(001) Fe3ZnSb8 surface (P2/m) by r2SCAN → γ_surf 0.55 J m-2
Zr5Sb3 (Pnma) by r²SCAN+rVV10 → theoretical density 7.55 g/cm3, signed distance to the hull of all other phases (positive above) 14 meV per atom, cohesive energy (E_coh) 5.59 eV atom⁻¹, DOS(E_F) 0.57 per eV per atom
CdI2-type iridium ditelluride, scheme: MBD-FI, parts: layers by HSE06+MBD-FI → exfoliation energy E_exf from HSE06 with the MBD-FI dispersion correction 50.6 meV/Å^2
BaSeO3 (barium selenite) (P2_1/m) by optB86b-vdW → ΔH_f -2.04 eV atom⁻¹ [observed: formation enthalpy = -1041 kJ/mol]
MgTi2O4 (R3m) by r2SCAN → highest magnetic moment on any atom 0.63 μ_B, saturation magnetisation μ_0M_s 0.00 T, modulus of the electron spin polarization P(E_F) 0.00 %, energy of the lowest non-ferromagnetic order relative to the ferromagnetic state -11 meV per magnetic atom
(011) HfTiRe surface (Imma) by r2SCAN → WF 2.80 eV
BiTaO4 (bismuth tantalate) (P-1) by r²SCAN+rVV10 → average electron effective mass 1.36 mₑ
Cd5Ga2Se8 (I-4m2) by HSE06 → calculated minimum direct energy gap 1.78 eV
Zn2Al2S5 (P21) by r2SCAN → theoretical density 3.06 g/cm3, signed distance to the hull of all other phases (positive above) 15 meV per atom, cohesive energy (E_coh) 3.91 eV atom⁻¹
Ba2VO4 (P2_1/c) by r2SCAN (remark: the magnetic order is undecided) → net spin moment 0.14 μ_B/atom
CaMo2O4 (I-4m2) by r2SCAN → highest magnetic moment on any atom 1.04 μ_B, saturation magnetisation μ_0M_s 0.00 T
Ag2BiSbSe4 (I-4m2) by HSE06 with spin-orbit coupling → calculated bandgap 0.00 eV
MgCd2ZnSe4 (I-4) by r2SCAN → theoretical density 4.93 g/cm3, signed distance to the hull of all other phases (positive above) 8 meV per atom, cohesive energy (E_coh) 2.88 eV atom⁻¹
NiTe (nickel(II) telluride) (R-3m) by r²SCAN+rVV10 → volume per atom 21.0 Å³/atom [observed: NiTe (P63/mmc): volume = 18.45 Å³/atom (diffraction)]
CsNbB2O6 (Pmn21) by r2SCAN → separation between the STH level and the top of the valence band 2.46 eV, E_ST (hole) 0.859 eV
(112) Mn2Fe4Ga2H surface (P4/mmm) by RPBE (remark: on (112), C next to Fe, O to Ga and Mn) → E_ads(dissociated CO2, adjacent fragments, RPBE) -1.23 eV